Simulation summary

When a sheet of PbGeS3 [P21/c] (1 layer) is calculated with rev-vdW-DF2, the ionization potential is 6.1 eV.
We ran GGA-PBEsol on the (010) surface of Sn4GeS3Te2 [R3m] (8.3 Å film) and found that its ionization potential is 4.6 eV.
When the (001) face of AlPO₄ [P2₁] (13.5 Å film) is calculated with PBE+D3, the ionization potential is 7.8 eV.
We ran GGA-PBEsol on the (100) face of ordered Ge₀.₈Si₀.₂ [C2/m] (5.7 Å film, hydrogen-capped) and found that its ionization potential is 4.9 eV.
We ran LDA on the (110) face of ordered Mg₀.₅Zn₀.₅O [P4/mmm] (4.2 Å film) and found that its ionization potential is 4.7 eV.
When a two-dimensional crystal of ZrHf₂Se₃S₂Te is calculated with GGA-PBE, the ionization potential is 5.2 eV.
When a two-dimensional crystal of SnSSe [P2₁/m] (2 layers) is calculated with LDA, the ionization potential is 6.3 eV.
When the (11-20) surface of CdHgSeTe [P3m1] (9.1 Å film) is calculated with PBE0+D4, the ionization potential is 6.3 eV.
When the (11-20) face of ordered PbS₀.₅Se₀.₅ [R-3m] (4.2 Å film) is calculated with LDA, the ionization potential is 5.0 eV.
We ran revPBE+D3(BJ) on a two-dimensional crystal of SnGeS₂Se₂ [Pm] (3 layers) (remark: doubtful) and found that its ionization potential is 5.4 eV.
When the (10-10) surface of Al5GaN6 [P31m] (9.4 Å film) is calculated with HSE06@PBE, the ionization potential is 6.8 eV.
When the (110) face of zinc-blende BP (7.9 Å film) is calculated with SCAN, the ionization potential is 5.9 eV.
When the (110) surface of zinc-blende AlAs [F-43m] (6.0 Å film) is calculated with HSE, the ionization potential is 5.8 eV. Experimentally, AlAs (F-43m) has an ionisation energy of 6 eV.
We ran LDA on the (11-20) face of ordered GaP₀.₅As₀.₅ [P3m1] (5.9 Å film) and found that its ionization potential is 5.6 eV.
We ran GGA-PBEsol on the (11-20) face of AlIn₂As₂Sb [P3m1] (4.3 Å film) and found that its ionization potential is 5.2 eV.
We ran rev-vdW-DF2 on a two-dimensional crystal of PbBrI [P3m1] (1 layer) (remark: doubtful) and found that its ionization potential is 7.0 eV.
We ran HSE06@PBE on the (10-10) surface of Cs2ClBr [R-3m] (5.9 Å film) and found that its ionization potential is 6.2 eV.
When the (001) face of BiPO₄ [Cmcm] (7.2 Å film) is calculated with GGA-PBEsol, the ionization potential is 7.2 eV.
When the (100) surface of InAlP2 [P-4m2] (10.0 Å film) is calculated with GGA-PBEsol, the ionization potential is 5.3 eV.
We ran HSE06@PBE on the (110) face of BN [F-43m] (9.0 Å film) and found that its ionization potential is 7.6 eV.
When the (110) face of stishovite (SiO₂) (9.0 Å film) is calculated with GGA-PBE, the ionization potential is 7.7 eV. In experiments on SiO2 (amorphous), the ionisation energy is 9.4 eV.
When the (100) surface of Si5C [I-4m2] (5.4 Å film, hydrogen-capped) is calculated with GGA-PBEsol, the ionization potential is 4.1 eV.
When a two-dimensional crystal of 2H-WSSe (2 layers) is calculated with r2SCAN+rVV10 (remark: doubtful), the ionization potential is 5.9 eV.
We ran RPBE on the (11-20) face of O3-ScNaO₂ (9.4 Å film) and found that its ionization potential is 4.1 eV.
We ran r2SCAN+D3(BJ) on a two-dimensional crystal of MoSSe [P-3m1] (2 layers) (remark: doubtful) and found that its ionization potential is 6.0 eV.
When the (100) face of AlIn₂As₃ [I-4m2] (6.4 Å film) is calculated with GGA-PBE, the ionization potential is 5.0 eV.
When a thin film exposing the (11-20) face of SrRbCO₃F (about 8 Å thick, with Se for the outermost O) is calculated with GGA-PBEsol, the ionization potential is 5.0 eV.
When the (11-20) face of GaInAsP [P3m1] (6.2 Å film) is calculated with PBE0@PBE, the ionization potential is 6.1 eV.
When a two-dimensional crystal of Ga₃AlTe₂Se₂ is calculated with PBE0@PBE (remark: doubtful), the ionization potential is 5.9 eV.
We ran GGA-PBE on the (110) surface of zinc-blende ZnSe [F-43m] (4.1 Å film) and found that its ionization potential is 5.8 eV. Measurements on it find an ionisation energy of 6.82 eV ((110) face).
When the (11-20) face of ordered In₀.₅Al₀.₅N [R3m] (6.6 Å film) is calculated with LAK, the ionization potential is 5.5 eV.
We ran GGA-PBE on the (100) face of rutile HfO₂ (12.1 Å film) and found that its ionization potential is 7.7 eV.